RuPdP in F$\bar{4}$3m by BEEF-vdW → calculated bandgap energy 0.00 eV
K2AuBr3Cl in Amm2 by N12 → enthalpy of formation -1.06 eV/atom
MgSnO3 in R32 by HSE06 → calculated bandgap energy 4.12 eV; vs experiment: MgSnO3 (phase not stated): optical gap = 3.38 eV (film, direct allowed, spray-deposited from 1:1 Mg:Sn solution, annealed at 500 C, Tauc plot)
ZrCoCuZn in F$\bar{4}$3m by HSE06 (remark: without LO-TO splitting) → highest Γ-point phonon frequency 233 cm⁻¹
Zr3TaC2N2 in R-3m, +1.5% biaxial strain in the (0001) plane by HSE06 → atomic volume 12.1 Å³ per atom
Sn$_{3}$S$_{4}$Se$_{2}$ in C2/m by rev-vdW-DF2 → calculated bandgap energy 0.56 eV
LuScAl2O6 in R3 by r2SCAN+D3(BJ)-ATM → enthalpy of formation -3.58 eV/atom
Cs$_{5}$AuSOSe in P4mm by PBEsol → enthalpy of formation -0.98 eV/atom
MgLaPd2Si in I-4m2 by PBEsol → B$_{0}$ 102 GPa
CoNiB in Fmmm by r2SCAN → atomic volume 8.6 Å³ per atom
ordered BeGe$_{0.5}$Si$_{0.5}$As$_{2}$ in I$\bar{4}$ by r2SCAN → a-axis lattice constant 5.368 angstrom, lattice constant c 10.74 angstrom, density ρ 4.489 g/cm3, average nearest-neighbor distance 2.290 angstrom, average distance from Be to its 4 nearest neighbors 2.257 angstrom
ordered AlP$_{0.25}$As$_{0.5}$Sb$_{0.25}$ in P$\bar{4}$m2 by r2SCAN → atomic volume 23.8 Å³ per atom
K$_{2}$MnCl$_{4}$Br$_{2}$ in I4/mmm, biaxially strained by +2.4% in the (001) plane by HSE06 → strain along the (001) plane normal -2.333 %
CaCd$_{2}$La in Fm$\bar{3}$m by LDA → average DOS within approximately ±0.2 eV of the Fermi level 0.699 states/eV per atom, ⟨v$_{F}$⟩ 4.625 10⁵ m/s
SnPb$_{3}$C$_{2}$Ge$_{2}$ in Pmm2 by HSE06 → average DOS within approximately ±0.2 eV of the Fermi level 0.208 states/eV per atom
ZnTe (zinc telluride), biaxially strained by +2.25% in the (111) plane by r2SCAN → atomic volume 29.5 Å³ per atom; vs experiment: unstrained ZnTe (F-43m): volume = 28.22 Å³/atom (diffraction)
BaZn$_{2}$MgSi$_{2}$O$_{8}$ in P$\bar{3}$ by PBEsol → effective mass of electrons 0.38 m_0
CuBC$_{4}$N$_{4}$ (copper(I) tetracyanoborate) in P$\bar{4}$3m, biaxially strained by -0.8% in the (001) plane by r2SCAN → energy difference ΔE with respect to the unstrained lattice 0.152 meV atom⁻¹, mean biaxial stress (tension positive) -0.194 GPa
YRh$_{2}$GaBC in Fmm2 by r2SCAN → density ρ 7.390 g/cm3, average nearest-neighbor distance 1.995 angstrom, avg. NN distance (B) 1.522 angstrom, avg. NN distance (Ga) 1.892 angstrom
TaRuCoZn in F$\bar{4}$3m by r2SCAN (remark: without LO-TO splitting) → highest Γ-point phonon frequency 244 cm⁻¹
B4N2PAs in R3m, +2.4% uniaxial strain along [11-20], other dimensions held by AM05 → average DOS within approximately ±0.2 eV of the Fermi level 0.018 states/eV per atom
GeSi$_{5}$ in P3m1 by GFN1-xTB (tight binding) → atomic volume 22.3 Å³ per atom
Zr2Ru3In in P4/mmm by PET-MAD-S 1.6 (machine-learned potential) → enthalpy of formation -0.55 eV/atom
Ba6ZrSe6S2 in I4/mmm by PBEsol → enthalpy of formation -1.94 eV/atom
Zr$_{3}$PtCu$_{2}$Zn$_{3}$ in P$\bar{6}$2m by PBEsol → lowest optical phonon frequency at Γ (imaginary shown as negative) 100.2 cm⁻¹
Ca$_{2}$CuIn in P4/mmm by LAK → average DOS within approximately ±0.2 eV of the Fermi level 0.631 states/eV per atom
Cd$_{4}$PbS$_{5}$ in I4/mmm by AM05 → atomic volume 21.1 Å³ per atom
IrPt$_{2}$Al$_{3}$ in Cmmm by r2SCAN+rVV10 → atomic volume 14.0 Å³ per atom
CaMg2S3 in P-3m1 by PBEsol → Debye temperature derived from elastic moduli 517.0 K
Ga$_{3}$Al$_{2}$N$_{2}$P$_{3}$ in R3m by HSE06 → enthalpy of formation -0.37 eV/atom
ordered In$_{0.8}$Ga$_{0.2}$As$_{0.2}$Sb$_{0.8}$ in R3m by BEEF-vdW (remark: doubtful: it includes the strain energy of another functional's geometry) → enthalpy of formation -0.11 eV/atom
Ca1 Hf1 Na2 Te4 in P2/m by PET-OMAD-S (machine-learned potential) → enthalpy of formation -1.06 eV/atom